DFT results

hexagonal WMoC2 (P-6m2) by GGA-PBEsol → resistivity from phonons at 300 K (in the basal plane) 8.591 μΩ cm, resistivity from phonons at 300 K (along c) 9.888 μΩ cm, electron-phonon coupling constant λ 0.162, electrons' mean free path at 300 K 23.87 nm
NbRh (P63/mmc) by GGA-PBEsol → resistivity from phonons at 300 K (in the basal plane) 32.65 μΩ cm, resistivity from phonons at 300 K (along c) 25.90 μΩ cm, electron-phonon coupling constant λ 0.955, electrons' mean free path at 300 K 3.080 nm
face-centered cubic Ag, (001)-plane biaxial strain: -1.5% by GGA-PBEsol → resistivity from phonons at 300 K (in the basal plane) 1.596 μΩ cm, resistivity from phonons at 300 K (along c) 1.606 μΩ cm, electron-phonon coupling constant λ 0.119, electrons' mean free path at 300 K 53.73 nm; vs expt.: unstrained Ag (Fm-3m): resistivity 1.59 μΩ cm (DC), resistivity 1.6 μΩ cm (300 K), electron–phonon coupling constant 0.13 (recommended thermodynamic lambda)
rock-salt YSe, (001)-plane biaxial strain: +2%, cell clamped out of plane by GGA-PBEsol → resistivity from phonons at 300 K (in the basal plane) 50.82 μΩ cm, resistivity from phonons at 300 K (along c) 36.32 μΩ cm, electron-phonon coupling constant λ 1.111, electrons' mean free path at 300 K 2.586 nm
hexagonal VB2 by GGA-PBEsol → resistivity from phonons at 300 K (in the basal plane) 8.430 μΩ cm, resistivity from phonons at 300 K (along c) 6.330 μΩ cm, electron-phonon coupling constant λ 0.307, electrons' mean free path at 300 K 9.885 nm; vs expt.: resistivity 22.7 μΩ cm (298 K, probably sintered sample), resistivity 13 μΩ cm
tetragonal ZrH2 by r²SCAN → resistivity from phonons at 300 K (in the basal plane) 14.65 μΩ cm, resistivity from phonons at 300 K (along c) 14.47 μΩ cm, electron-phonon coupling constant λ 0.212, electrons' mean free path at 300 K 14.61 nm
tetragonal HfMoSi4 (P4/mmm) by r²SCAN → resistivity from phonons at 300 K (in the basal plane) 15.44 μΩ cm, resistivity from phonons at 300 K (along c) 31.64 μΩ cm, electron-phonon coupling constant λ 0.404, electrons' mean free path at 300 K 10.06 nm
ZrMo2 Laves phase, (001)-plane biaxial strain: +2.4%, cell clamped out of plane by GGA-PBEsol → resistivity from phonons at 300 K (in the basal plane) 14.66 μΩ cm, resistivity from phonons at 300 K (along c) 15.02 μΩ cm, electron-phonon coupling constant λ 0.301, electrons' mean free path at 300 K 8.786 nm
trigonal Ta2NbCN2 (P3m1) by r²SCAN → resistivity from phonons at 300 K (in the basal plane) 15.16 μΩ cm, resistivity from phonons at 300 K (along c) 175.6 μΩ cm, electron-phonon coupling constant λ 0.306, electrons' mean free path at 300 K 6.668 nm
MoP (P-6m2), +1.6% uniaxial strain along [0001] by GGA-PBEsol → resistivity from phonons at 300 K (in the basal plane) 11.91 μΩ cm, resistivity from phonons at 300 K (along c) 8.635 μΩ cm, electron-phonon coupling constant λ 0.277, electrons' mean free path at 300 K 10.91 nm
AuIn2 (Fm-3m), +1.6% biaxial strain in the (001) plane by r²SCAN → resistivity from phonons at 300 K (in the basal plane) 8.116 μΩ cm, resistivity from phonons at 300 K (along c) 8.741 μΩ cm, electron-phonon coupling constant λ 0.430, electrons' mean free path at 300 K 14.31 nm; vs expt.: unstrained AuIn2 (Fm-3m): resistivity 6.3 μΩ cm (273 K), resistivity 8 μΩ cm (295 K, quoted from Jan et al.)
L10 NiZn by GGA-PBEsol → resistivity from phonons at 300 K (in the basal plane) 4.920 μΩ cm, resistivity from phonons at 300 K (along c) 2.477 μΩ cm, electron-phonon coupling constant λ 0.122, electrons' mean free path at 300 K 27.52 nm
Nb2TiC3 (P-3m1) by r²SCAN → resistivity from phonons at 300 K (in the basal plane) 23.36 μΩ cm, resistivity from phonons at 300 K (along c) 21.89 μΩ cm, electron-phonon coupling constant λ 0.731, electrons' mean free path at 300 K 4.302 nm
hexagonal NiAl (P-6m2) by GGA-PBEsol → resistivity from phonons at 300 K (in the basal plane) 7.459 μΩ cm, resistivity from phonons at 300 K (along c) 2.771 μΩ cm, electron-phonon coupling constant λ 0.166, electrons' mean free path at 300 K 21.87 nm; vs expt.: NiAl (cubic, Pm-3m): resistivity 22 μΩ cm
hexagonal Be (P6_3/mmc) by r²SCAN (remark: doubtful) → resistivity from phonons at 300 K (in the basal plane) 2.843 μΩ cm; vs expt.: resistivity 3.21 μΩ cm (in the basal plane, 293 K, critical evaluation of published data)
B11 TiAg (P4/nmm), (001)-plane biaxial strain: +3%, cell clamped out of plane by GGA-PBEsol → resistivity from phonons at 300 K (in the basal plane) 9.474 μΩ cm, resistivity from phonons at 300 K (along c) 16.79 μΩ cm, electron-phonon coupling constant λ 0.149, electrons' mean free path at 300 K 18.71 nm